Calculated properties

IrCo6Pt5 (space group Cmmm, No. 65)
functional: hybrid DFT (HSE06)
net magnetization: 1.3 μB per atom

Mn2CSb (space group P63/mmc, No. 194)
functional: rev-vdW-DF2
net magnetization: 1.0 μB per atom

CuPbMg2O4 (space group Pmm2, No. 25), fixed CdPbMg2O4 cell
functional: DFT (LDA)
net magnetization: 0.0 μB per atom

Fe3InSn2 (space group P6/mmm, No. 191), under 16 GPa pressure
functional: DFT (r2SCAN)
net magnetization: 0.0 μB per atom

CrAsSe (space group Pca21, No. 29), udud magnetic order
functional: HLE17
net magnetization: 0.0 μB per atom

Ta3Co7RuAl (space group P3m1, No. 156)
functional: PBEsol+SOC
net magnetization: 0.2 μB per atom

UCu2P2O10 (space group C2/m, No. 12), +3% (010) biaxial strain, out-of-plane dimension fixed
functional: DFT (PBEsol)
net magnetization: 0.0 μB per atom

IrCo5 (space group P-62m, No. 189)
functional: DFT (PBEsol)
net magnetization: 1.3 μB per atom

TaMnCo6 (space group P4/mmm, No. 123), fixed TaMnRh6 cell
functional: DFT (r2SCAN)
net magnetization: 1.6 μB per atom

TiMnRh2 (space group P4/mmm)
functional: DFT (PBEsol)
remark: not the ground state
net magnetization: 1.0 μB per atom

IrNi6Cu5 (space group Immm, No. 71)
functional: TM
net magnetization: 0.2 μB per atom

CuFeBr2I2 (space group P1, No. 1), (001) in-plane biaxial strain of +1%
functional: DFT (PBEsol)
net magnetization: 0.0 μB per atom

YCuF6 (space group R-3, No. 148)
functional: HLE17
net magnetization: 0.2 μB per atom

MnFe3B4 (space group Pmm2, No. 25)
functional: DFT (PBEsol)
net magnetization: 0.6 μB per atom

Y2Mn3FeSi4 (space group P-4m2, No. 115), [001], [110] shear strain component = +3%
functional: EV93
net magnetization: 0.6 μB per atom

V2MoO6 (space group P-31m, No. 162), fixed Nb2MoO6 cell
functional: MS-PBEl
net magnetization: 0.4 μB per atom

MnFeZrGe2 (space group I-4m2, No. 119)
functional: DFT (r2SCAN)
net magnetization: 1.0 μB per atom

Fe3Pd2Ni (space group Imma), +1.6% biaxial strain in the (001) plane, other dimensions held
functional: DFT (PBEsol)
net magnetization: 1.6 μB per atom

Fe2Co (space group Cmcm, No. 63)
functional: DFT (r2SCAN)
net magnetization: 2.4 μB per atom

Ni3In (space group Pm-3m, No. 221), [110], [001] shear strain component = +3.6%
functional: WC
net magnetization: 0.1 μB per atom

AmSb (space group R-3m)
functional: DFT (PBEsol)
net magnetization: 0.0 μB per atom

Na2LiFeH6 (space group P-3m1)
functional: DFT (PBEsol)
net magnetization: 0.1 μB per atom

hexagonal iron germanide (space group P6/mmm, No. 191), +1.6% [11-20] uniaxial strain
functional: DFT (PBEsol)
net magnetization: 0.6 μB per atom
experimental value: unstrained FeGe (cubic B20, P213): saturation moment per atom 0.5 μB

full-Heusler ZrCo2Ga (space group Fm-3m)
functional: DFT (r2SCAN)
net magnetization: 0.3 μB per atom

vanadium disulfide (VS2) (space group P-6m2, No. 187), fixed MoS2 cell
functional: DFT (LDA)
net magnetization: 0.1 μB per atom

MnCd2 (space group P4/mmm), on the lattice of MnAl2
functional: DFT (LDA)
net magnetization: 0.6 μB per atom

VCu5 (space group Cmmm, No. 65), fixed VNi5 cell
functional: DFT (r2SCAN)
net magnetization: 0.4 μB per atom

manganese ditelluride (MnTe2) (space group Cmce, No. 64)
functional: SOGGA11
net magnetization: 1.0 μB per atom

Fe6PtPd (space group Fm-3m, No. 225), +1% [001] uniaxial strain
functional: WC
net magnetization: 2.1 μB per atom

Sc3Ag3VS8 (space group R-3m, No. 166)
functional: DFT (PBEsol)
net magnetization: 0.1 μB per atom

Sc2CrAuC (space group Cmmm, No. 65), UUD spin structure
functional: mBEEF
remark: doubtful
net magnetization: 0.1 μB per atom

Ga2CrTeO8 (space group Cmmm), +1.2% biaxial strain in the (001) plane
functional: DFT (PBEsol)
net magnetization: 0.2 μB per atom